Computed values

SnSi3 (space group Imm2), +1.6% uniaxial strain along [001], other dimensions held by CHGNet 0.3.0 (machine-learned potential) (remark: without LO-TO splitting) => top optical phonon 345 cm⁻¹
AsGa by r²SCAN (remark: without LO-TO splitting) => top optical phonon 265 cm⁻¹ [experimental value: highest zone-centre phonon 269 cm⁻¹ (far-infrared ellipsometry)]
PdIn (space group Pm-3m), +1.6% uniaxial strain along [110] by mBEEF => density of states within about 0.2 eV of the Fermi level 0.308 states/eV per atom, mean Fermi velocity 11.19 10⁵ m/s, energy relative to the unstrained cell 1.105 meV/atom, uniaxial stress, positive in tension 1.780 GPa
monoclinic AsI<sub>3</sub>Zn<sub>3</sub> (space group Pm) by DD-r2SCANH => theoretical band gap 3.04 eV
orthorhombic Pt<sub>3</sub>Zn (space group Fmmm) by SCAN+rVV10 => volume 14.3 Å³ per atom [experimental value: Pt3Zn (Pm-3m): volume 14.75 Å³/atom (diffraction)]
orthorhombic CdO (space group Cmc2<sub>1</sub>) by PBEsol => volume 16.3 Å³ per atom [experimental value: CdO (Fm-3m): volume 12.94 Å³/atom (diffraction)]
trigonal Al<sub>2</sub>As<sub>3</sub>In<sub>2</sub>P (space group P3m1) by PET-OMAD-S (machine-learned potential) => energy of formation -0.30 eV per atom
CaPdAl6 (space group P4/mmm) by vdW-DF-cx => energy of formation -0.38 eV per atom
rhombohedral Ge<sub>3</sub>Pb<sub>2</sub>Sn<sub>3</sub> (space group R3m) by SOGGA11 => density of states within about 0.2 eV of the Fermi level 0.141 states/eV per atom
rhombohedral BIn<sub>3</sub>N<sub>7</sub>Sc<sub>3</sub> (space group R3m) by HSE06 (remark: doubtful: the step to a band edge, which was taken from another method's bands, may not hold here) => theoretical smallest direct gap 1.623 eV
Sr2ScTaO6 (space group I4/m) by HSE06+BSE => binding energy of the lowest direct exciton 0.713 eV, refractive index at 589 nm with excitons 2.123
monoclinic BrCa<sub>4</sub>ClH<sub>6</sub> (space group C2/m), +0.75% biaxial strain in the (010) plane by LDA => theoretical smallest direct gap 1.483 eV